Crystal & Space group & System & Theory & Result & lab value \\
\hline
RbMnI3 & P63/mmc & Co substituting for Mn, 1 in 6 & r2SCAN & length of lattice vector a 8.166 Å; lattice parameter c 6.859 Å; ⟨d⟩ from the doped site to its 6 NNs 2.821 Å; ΔV_atom/V_atom -0.908 % & - \\
NaAlSi & P4/nmm & - & r2SCAN & length of lattice vector a 4.107 Å; lattice parameter c 7.310 Å; mass density 2.102 g/cc; mean nearest-neighbor separation 2.742 Å; closest atom–atom distance 2.557 Å & a = 4.122, c = 7.363 Å (anti-PbFCl type, tetragonal, XRD) \\
CdZn5Se4Te2 & Cm, monoclinic & Au incorporated on the Zn sublattice (site 5 of 5), 1 in 15 & r2SCAN & length of lattice vector a 15.59 Å; unit cell dimension b 4.101 Å; lattice parameter c 9.986 Å; ⟨d⟩ from the doped site to its 4 NNs 2.621 Å; ΔV_atom/V_atom 0.308 % & - \\
barium gallium aluminum germanide (Ba2Ga3Al4Ge) & P-4m2, tetragonal & Cu incorporated on the Ge sublattice, 1 in 4 & r2SCAN & length of lattice vector a 4.556 Å; lattice parameter c 10.86 Å; ⟨d⟩ from the doped site to its 4 NNs 2.560 Å; ΔV_atom/V_atom -0.929 % & - \\
Sr3SiO5 (tristrontium silicate) & P4/ncc, tetragonal & Bi incorporated on the Sr sublattice (6-fold site), 1 in 12 & HSE06 & length of lattice vector a 7.034 Å; lattice parameter c 10.71 Å; ⟨d⟩ from the doped site to its 6 NNs 2.626 Å; ΔV_atom/V_atom -0.376 % & - \\
Ge3SeTe2 & P3m1, trigonal & - & r2SCAN & length of lattice vector a 4.101 Å; lattice parameter c 10.93 Å & - \\
4H-silicon carbide & P63mc, hexagonal & As incorporated on the Si sublattice (site 2 of 2), 1 in 16 & r2SCAN & length of lattice vector a 3.091 Å; lattice parameter c 10.08 Å; ⟨d⟩ from the doped site to its 4 NNs 1.940 Å; ΔV_atom/V_atom 0.931 % & - \\
intermetallic PtAgCu6 & P4/mmm, tetragonal & Pd incorporated on the Ag sublattice, 1 in 4 & r2SCAN & length of lattice vector a 3.699 Å; lattice parameter c 7.391 Å; ⟨d⟩ from the doped site to its 12 NNs 2.609 Å; ΔV_atom/V_atom -0.541 % & - \\